Calculated properties

CoNiAs2 [Pnnm]
functional: PET-OMat-S (machine-learned potential)
bulk modulus B: 143 GPa

nickel disilicide (NiSi₂), thin film exposing the (111) face, roughly 9 Å in thickness, outermost Si sites occupied by Pt
functional: GGA-PBEsol
work function: 5.2 eV

GaAl₄As₅ (100) [Imm2, no. 44], film thickness 8.1 Å
functional: GGA-PBEsol
E_vac − E_CBM: 4.2 eV

In₂PAs (112̄0) [R3m, no. 160], film thickness 8.5 Å
functional: GGA-PBEsol
valence band maximum below the vacuum level: 5.1 eV

Mo₄S₅Te₃ [P3m1, no. 156], neutral Mo vacancy (V_Mo) (site 1 of 4), supercell of 36 atoms
functional: r²SCAN
remark: doubtful
total magnetic moment per cell: 0.277 μB
maximum local spin moment: 0.058 μB

LaNiSi [I41md], (100) surface, 4.2 Å film
functional: GGA-PBE
average nearest-neighbor distance ⟨dNN⟩: 2.478 angstrom
extent of the slab's atomic coordinates along the surface normal: 2.987 angstrom
shortest interatomic distance d_min: 2.266 angstrom

Al₂PAs (112̄0) [P3m1, no. 156], film thickness 7.9 Å
functional: HSE06@PBE
E_vac − E_CBM: 3.6 eV

Ni2In3 [P-3m1], (10-10) surface, 11.5 Å film
functional: GGA-PBE
computed electronic band gap: 0.0 eV

zinc silicon nitride (ZnSiN₂) [R3m, no. 160], (112̄0)-oriented surface, film thickness 7.7 Å
functional: GGA-PBEsol
computed electronic band gap: 1.2 eV

Mo4S5Se3 [P3m1], neutral Se-on-Mo antisite (site 4 of 4), 36-atom cell
functional: GGA-PBEsol
computed highest occupied to lowest unoccupied eigenvalue gap: 0.000 eV

tantalum(IV) selenide (TaSe₂), Bi substitutional on Se (Bi_Se) in a sheet, 1 out of 24
functional: GGA-PBE
remark: doubtful
work function: 5.3 eV

potassium fluoride (KF) [Fm3̄m, no. 225]
functional: r²SCAN
computed direct band gap: 6.633 eV
observed: band gap 10.7 eV (rocksalt)

InGa3AlSb5 [Cm], neutral Sb vacancy (next to 4 Ga), 30-atom cell, from the pure elements
functional: GGA-PBE
remark: doubtful
defect formation energy: 2.5 eV

GdO [F-43m], (110) surface, 5.7 Å film
functional: r²SCAN
remark: not the ground state
magnetization M: 3.7 μ_B/atom

10H-lead diiodide [P3m1, no. 156], freestanding sheet, 1-layer-thick film
functional: rev-vdW-DF2
formation energy: -0.9 eV per atom

CoNiB₂ [C2/m, no. 12], Mn substitutional on Ni (Mn_Ni), 1 out of 6
functional: GGA-PBEsol
remark: doubtful: the average over energy may be far from the value at the Fermi level itself, and can even change the other way
N(E) within ~0.4 eV of EF: 0.443 states/eV per atom

2H-zinc monoselenide (112̄0), film thickness 4.0 Å
functional: GGA-PBEsol
γ_surf: 0.3 J/m2
observed: ZnSe (F-43m): surface energy 0.6 J/m² ((110) face, fracture energy, fracture experiments)

HfWO4 [Pc]
functional: GGA-PBEsol
N(E) within ~0.4 eV of EF: 0.337 states/eV per atom

LaThZn [Ima2]
functional: r²SCAN
mean atomic volume: 28 Å3/atom

Ti₂Mo₂CN [I4̄m2, no. 119]
functional: r²SCAN
N(E) within ~0.2 eV of EF: 0.801 states/eV per atom

AlBN2 [P3m1], (11-20) surface, 10.0 Å film
functional: WC
remark: doubtful: it includes the strain energy of another functional's geometry
γ_surf: 1.1 J/m2

Mg₂CdZn₃O₆ [Cm, no. 8]
functional: SevenNet-l3i5 (machine-learned potential)
formation energy: -1.8 eV per atom

monoclinic ZrO2 [P21/c]
functional: GLLB-SC
computed electronic band gap: 6.7 eV
observed: band gap 5.5 eV

TiGeSi (010) [Fdd2, no. 43], film thickness 8.6 Å
functional: GGA-PBEsol
work function: 3.9 eV

nickeline (nickel monoarsenide)
functional: DFT-LDA
mean atomic volume: 14 Å3/atom
observed: volume 14.07 Å³/atom (diffraction)

ilmenite-type zinc tin trioxide [R3̄, no. 148], Bi substitutional on Sn (Bi_Sn), 1 out of 8
functional: DFT-LDA
maximum local spin moment: 0.190 μB

GeSi₁₁ [P3m1, no. 156], Co substitutional on Si (Co_Si) (site 3 of 11), 1 out of 33
functional: GGA-PBE
remark: doubtful: the moment doesn't fit the electron count, so bands are partly filled on this k-mesh
total magnetic moment per cell: 1.211 μB
maximum local spin moment: 0.612 μB

TiHf₃NbC₅ [Cm, no. 8], neutral Hf vacancy (V_Hf) (site 3 of 3), 30-atom host supercell, chemical potentials taken from the elemental phases
functional: PET-OMat-S (machine-learned potential)
defect formation energy: 8.6 eV

barium triselenide (BaSe₃) [P4̄2₁m, no. 113], neutral Se self-interstitial (Seᵢ), 32-atom cell, Se-rich growth conditions
functional: r²SCAN
defect formation energy: 1.7 eV

TaNb3C2N2 [Pm], B substituting for C (next to 4 Nb and 2 Ta), 12.5% B
functional: GGA-PBE
N(E) within ~0.4 eV of EF: 0.524 states/eV per atom

Ge₄P₂BrCl, freestanding sheet
functional: PW91
computed maximum bandgap in the neighbourhood of the Fermi energy: 1.199 eV
computed highest occupied to lowest unoccupied eigenvalue gap: 1.199 eV

tiemannite (mercury(II) selenide), (110)-oriented surface, film thickness 8.7 Å
functional: SCAN
E_vac − E_CBM: 4.8 eV